Computed values

1. Ba2ZrTiO6 in Fm-3m, No. 225: r2SCAN (remark: doubtful) directional harmonic mean hole mass ⟨1/mh*⟩⁻¹ 1.240 m0
2. Be2Mn in P6_3/mmc, No. 194, (0001) biaxial strain, ε = +0.8%: TPSS DOS within ~0.4 eV of EF 0.662 states/eV per atom
3. MoCrB8 in C2/m, No. 12: PBE calculated energy gap 0.00 eV
4. Cr2WMoN4 in P3m1, No. 156, (0001) biaxial strain, ε = +2.4%: LDA DOS within ~0.4 eV of EF 0.589 states/eV per atom, strain energy 23.95 meV atom⁻¹, half-trace of the in-plane stress tensor (compression negative) 17.27 GPa
5. RuIr2NbO8 in Imm2, +4.5% shear strain between [100] and [010]: RPBE DOS within ~0.4 eV of EF 0.411 states/eV per atom
6. KLiNb2O6 in R3m, No. 160, (0001) biaxial strain, ε = -1.6%: HSE06@PBE calculated energy gap 3.93 eV
7. LaAlO3 in I4/mcm, No. 140, at 9 gigapascals: SevenNet-l3i5 (machine-learned potential) average volume per atom 10.7 Å^3/atom [measured: LaAlO3 (Pm-3m) at ambient pressure: volume 11.08 Å³/atom (diffraction)]
8. zinc-blende AlAs in F-43m: PBEsol0 calculated Eg (direct) 3.186 eV [measured: smallest direct gap 3.14 eV (zincblende, 300 K, transmission)]